{"formula": "ruthenium dioxide", "sg": "No. 136", "case": "(110)-plane biaxial strain: +1.5%", "measured": "unstrained RuO2 (P42/mnm): band gap = 0 eV (a metal, no gap)", "xc": "DFT-PBEsol", "calculated bandgap energy [eV]": 0.00}
{"formula": "molybdenum diarsenide", "sg": "No. 205", "xc": "vdW-DF-C09", "net magnetization [μB per atom]": 0.68}
{"formula": "monoclinic wolframite scandium niobate", "case": "-2% axial strain in the [001] direction", "xc": "r²SCAN+SOC", "E_strain [meV/atom]": 3.187, "uniaxial stress (+ tensile, − compressive) [GPa]": -4.349}
{"formula": "NbHf3C4", "sg": "Pmmm", "xc": "DFT-PBEsol", "ρ(300 K) [μΩ-cm]": 17.1}
{"formula": "GaAlP2", "sg": "I-42d", "xc": "DFT-r2SCAN", "atomic volume [Å³ per atom]": 20.4}
{"formula": "SnPbSSe", "sg": "No. 166", "xc": "DFT-PBEsol", "lowest zone-centre optic mode frequency (negative when imaginary) [cm^-1]": 39.83}
{"formula": "IrAlO4", "sg": "I41md", "xc": "r²SCAN+D3(BJ)-ATM+SOC", "atomic volume [Å³ per atom]": 9.7}
{"formula": "ZnPtV4", "sg": "No. 123", "xc": "rSCAN", "calculated bandgap energy [eV]": 0.00}
{"formula": "ZnHgMgSe3", "sg": "No. 156", "case": "under biaxial strain of -3% in the (11-20) plane, other dimensions fixed", "xc": "DFT-PBEsol", "E_strain [meV/atom]": 18.27, "average of the two in-plane principal stresses (tension taken as positive) [GPa]": -3.995}
{"formula": "BaO3", "sg": "No. 41", "case": "P = 2.5 GPa", "xc": "r²SCAN+D3(BJ)", "atomic volume [Å³ per atom]": 15.8}
{"formula": "Al3B3As4Sb2", "sg": "No. 156", "case": "(0001)-plane biaxial strain: -1.5%", "xc": "DFT-PBEsol", "lowest zone-centre optic mode frequency (negative when imaginary) [cm^-1]": 35.59}
{"formula": "PbCdSe2", "sg": "No. 26", "xc": "HSE12s", "atomic volume [Å³ per atom]": 33.4}
{"formula": "Mg2Cs2PAs", "sg": "No. 99", "xc": "PBEsol on HSE06 bands + SOC", "remark": "doubtful: differences from other cells or methods may come from unequal k-meshes, smearings or other settings", "Tr(μ_h)/3 at room temperature [cm²/Vs]": 19.37, "hole drift mobility μ_p (⊥ c, T = 300 K) [cm²/Vs]": 27.84, "hole mobility μ_h along [001] at room temperature [cm²/Vs]": 2.424}
{"formula": "Hf4Mg2CN", "sg": "No. 164", "xc": "rev-vdW-DF2", "formation energy from the elements [eV/atom]": -0.78}
{"formula": "TiZr2HfN2", "sg": "No. 6", "xc": "optB88-vdW", "atomic volume [Å³ per atom]": 15.0}
{"formula": "AlIn2BAs4", "sg": "No. 38", "case": "P = 1 GPa", "xc": "PET-OMAD-S (machine-learned potential)", "lowest zone-centre optic mode frequency (negative when imaginary) [cm^-1]": 39.96}
{"formula": "NaSe3", "sg": "No. 44", "xc": "DFT-HSE06", "near-Fermi-level density of states (DOS, window half-width ≈ 0.2 eV) [states/eV per atom]": 0.193, "mean Fermi velocity ⟨v_F⟩ [10⁵ m/s]": 5.595}
{"formula": "Ge6SiC", "sg": "No. 156", "xc": "DFT-r2SCAN", "atomic volume [Å³ per atom]": 19.7}
{"formula": "Ga4NAs2Sb", "sg": "I-42m", "xc": "DFT-HSE06", "calculated smallest direct gap [eV]": 0.978, "hole effective mass m_h* harmonically averaged over directions [mₑ]": 0.211}
{"formula": "Hg2MgSe3", "sg": "No. 36", "xc": "PET-OMAD-S (machine-learned potential)", "polycrystalline shear modulus in the Voigt-Reuss-Hill approximation [GPa]": 12.15, "VRH Young's modulus [GPa]": 33.62, "Hill-averaged Poisson ratio": 0.384, "aggregate compressional wave velocity V_P [km s⁻¹]": 3.127, "polycrystalline transverse sound velocity [km s⁻¹]": 1.358, "elastic-constant Debye temperature T_D [K]": 150.7}
{"formula": "TlAu2Y", "sg": "No. 225", "xc": "DFT-HSE06", "B_0 [GPa]": 84}
{"formula": "lonsdaleite (C)", "sg": "P63/mmc", "measured": "C (diamond, Fd-3m): thermal conductivity = 2000 W/(m K) (293 K); C (graphite, P63/mmc): thermal conductivity = 2000 W/(m K) (in the basal plane, 300 K), thermal conductivity = 5.71 W/(m K) (along c, 300 K, pyrolytic)", "xc": "DFT-PBEsol", "lowest zone-centre optic mode frequency (negative when imaginary) [cm^-1]": 523.1, "mean κ_lat (T = 300 K) [W/(m·K)]": 1798, "basal-plane (⊥ c) lattice thermal conductivity at room temperature [W/(m·K)]": 1844, "c-axis phonon thermal conductivity κ_ph at room temperature [W/(m·K)]": 1705, "lattice thermal conductivity (κ_xx + κ_yy + κ_zz)/3 at room temperature with one isotope per element [W/(m·K)]": 2288}
{"formula": "LaBiInS4Cl", "sg": "Cm", "xc": "DFT-PBEsol", "B_0 [GPa]": 51}
{"formula": "2H-MoTe2", "sg": "P63/mmc", "case": "+1.5% uniaxial strain along [1-100]", "xc": "r²SCAN+rVV10", "E_strain [meV/atom]": 1.944, "uniaxial stress (+ tensile, − compressive) [GPa]": 1.700}
{"formula": "IrBa3O6", "sg": "No. 12", "xc": "optPBE-vdW", "remark": "not the ground state", "formation energy from the elements [eV/atom]": -2.25}
{"formula": "CrV7", "sg": "No. 139", "case": "under biaxial strain of +3% in the (001) plane, other dimensions fixed", "xc": "PET-MAD-S 1.6 (machine-learned potential)", "lowest zone-centre optic mode frequency (negative when imaginary) [cm^-1]": 145.5}
{"formula": "ruthenium", "case": "-1.5% axial strain in the [11-20] direction", "measured": "unstrained Ru (P63/mmc): volume = 13.57 Å³/atom (diffraction)", "xc": "GFN1-xTB (tight binding)", "atomic volume [Å³ per atom]": 13.9}
{"formula": "Al2GaAs3", "sg": "No. 119", "case": "P = 1 GPa", "xc": "PET-MAD-S 1.6+D3(BJ) (machine-learned potential)", "atomic volume [Å³ per atom]": 22.2}
{"formula": "Na2HfI6", "sg": "R-3", "xc": "TASK", "hole effective mass m_h* harmonically averaged over directions [mₑ]": 0.776}
{"formula": "Cd2Cs2SSe2", "sg": "No. 12", "case": "(100)-plane biaxial strain: -2%", "xc": "RS-DDH", "calculated smallest direct gap [eV]": 2.893}
{"formula": "KAlPH", "sg": "P63mc", "case": "on the lattice of RbAlPH", "xc": "DFT-PBEsol", "mean nearest-neighbour (NN) spacing [Å]": 2.114, "average K-site bond length (3 nearest neighbors) [Å]": 2.664}
{"formula": "In4Al3P4Bi3", "sg": "No. 160", "xc": "PET-MAD-S 1.6 (machine-learned potential)", "remark": "without LO-TO splitting", "highest optical phonon frequency at Γ [cm^-1]": 439}